Computed values

Calculations on Cs3NaTe4 [Immm] with r²SCAN yield a ΔHf of -0.99 eV atom⁻¹.
Calculations on an Al substitutional on Mo (Al_Mo) (site 2 of 3) in Mo3VSe3Te5 [P3m1, No. 156] (1 out of 9) with rVV10 yield an energy of substitution of 1.81 eV.
Calculations on a neutral As-on-Ga antisite defect (As_Ga) (site 4 of 8) in Ga8As7Sb [Pm, No. 6] (vs. pure elements, 32 atoms/cell) with MACE-MPA-0 (machine-learned potential) yield a formation energy E_f of 1.52 eV.
Calculations on the (101) surface of La2Sb [P4/nmm] (12.3 Å film) with HSE03 yield a calculated energy gap of 0.00 eV. Experiment gives bulk La2Sb (I4/mmm) a band gap of 0 eV (a metal, no gap).
With HSE03, we obtain for TbNi2Ge2 [I4/mmm] a calculated energy gap of 0.00 eV.
With PBEsol, we obtain for the (110) surface of Ag7Cu3 [P4/mmm, No. 123] (8.1 Å thick film) a γ_surf of 1.25 J/m2.
Calculations on a neutral C interstitial (C_i) in W2MoCrN4 [P-6m2, No. 187] (32-atom supercell) with AM05 yield an electronic DOS in a window of about ±0.4 eV centered on the Fermi energy of 0.496 states/eV per atom.
Calculations on the (110) surface of CoCrO4 [Cmcm] (13.4 Å film) with r²SCAN+rVV10 yield a maximum site-projected spin moment of 2.683 Bohr magnetons.
With HSE06, we obtain for a neutral Ba vacancy (V_Ba) (11-fold site) in Ba8IrO2 [P-1, No. 2] (vs. pure elements, 33 atoms/cell) (remark: doubtful: it includes the strain energy of another functional's geometry) a formation energy E_f of 1.53 eV.
With r²SCAN, we obtain for the (010) surface of FePd6Au5 [Cmmm] (11.9 Å film) a γ_surf of 1.33 J/m2.
With HISS, we obtain for the (110) surface of Sc2IrCo [Fm-3m, No. 225] (4.4 Å thick film) a net magnetization of 0.47 Bohr magnetons per atom.
Calculations on TiMo4 [R-3m, No. 166] with HSE06 (remark: doubtful: it includes the strain energy of another functional's geometry) yield a ΔHf of -0.13 eV atom⁻¹.